First-principles data

1. MgZnO<sub>2</sub> (space group P3m1, #156), (0001)-plane biaxial strain: +1%: MACE-MPA-0 (machine-learned potential) (remark: without LO-TO splitting) highest Γ-point phonon frequency 497 cm⁻¹
2. InSbTe<sub>4</sub> (space group Cmmm, #65): PBEsol D<sub>calc</sub> 5.944 g/cm^3, ⟨d<sub>NN</sub>⟩ 2.917 Å, lattice parameter along the a axis 9.662 Å, b-axis length 9.781 Å, length of lattice vector c 4.417 Å, average distance from the Te site to its 3 nearest neighbors 2.931 Å
3. Sr<sub>2</sub>TiSnO<sub>6</sub> (space group Pmm2, #25), lattice parameters set to Ba<sub>2</sub>TiSnO<sub>6</sub> values: HSE06 computed E<sub>g</sub> (direct) 4.285 eV
4. tungsten(IV) telluride, 2D sheet: PBE0@PBE E<sub>vac</sub> − E<sub>VBM</sub> 5.2 eV
5. Zn₃SSeTe (space group P3m1), -1.5% (0001) biaxial strain: PET-OMat-S (machine-learned potential) cell volume per atom 24 A^3/atom
6. TiSn<sub>2</sub>Se<sub>6</sub> (space group C2/m, #12), -0.5% [010] uniaxial strain: LDA density of electronic states g(E) within roughly 0.2 eV on either side of the Fermi level 0.320 states/eV per atom
7. HfTiNbN<sub>3</sub> (space group P-3m1, #164), P-3m1 ordered phase, 33% dissimilar pairs: MS2 (remark: doubtful: it includes the strain energy of another functional's geometry) relative energy E<sub>rel</sub> (reference: P3m1 ordering) -0.447 meV atom⁻¹
8. strontium hafnium oxide (space group P4mm, #99), external pressure of 10 GPa: PET-OMAD-S (machine-learned potential) enthalpy difference with respect to the R3m structure 0.27 meV atom⁻¹
9. CdZnSe<sub>2</sub> (space group P3m1, #156): GLLB-SC average electron effective mass 0.11 m₀
10. TiTa2Al9 (space group Fmmm): PET-OMat-S (machine-learned potential) isotropic shear modulus μ (Hill approximation) 83.45 GPa, Young's modulus (Voigt–Reuss–Hill average) 204.1 GPa
11. ScInN<sub>2</sub> (space group P3m1, #156), lattice parameters set to ScGaN<sub>2</sub> values: PBEsol ⟨d<sub>NN</sub>⟩ 2.014 Å, average distance from the In site to its 4 nearest neighbors 2.055 Å
12. Sn<sub>5</sub>SbAs<sub>6</sub> (space group Cm, #8), +1% equibiaxial strain in (100), other strain components zero: PBE ⟨d<sub>NN</sub>⟩ 2.713 Å, shortest Sb nearest-neighbour distance 2.692 Å, longest center-to-vertex distance in the Sb coordination polyhedron 2.796 Å
13. Sn<sub>2</sub>Si<sub>4</sub>C<sub>5</sub>Ge (space group Pm, #6), -1.2% [100] uniaxial strain: r2SCAN computed energy band gap 0.0 eV
14. CoPdNi (space group I4mm, #107): PBEsol density of electronic states g(E) within roughly 0.2 eV on either side of the Fermi level 1.102 states/eV per atom, avg. Fermi velocity v<sub>F</sub> 3.067 10⁵ m/s, DOS spin polarization near E<sub>F</sub> -67.99 %, maximum site-projected spin moment 1.954 μB
15. Mg<sub>2</sub>PBr (space group R3m, #160), lattice parameters set to Mg<sub>2</sub>PI values: LDA computed E<sub>g</sub> (direct) 0.251 eV
16. lead titanium oxide (space group P4mm, #99), (001)-plane biaxial strain: +2.4%: r2SCAN cell volume per atom 13 A^3/atom; vs measured: unstrained PbTiO3 (P4mm): volume 12.62 Å³/atom (298 K, diffraction)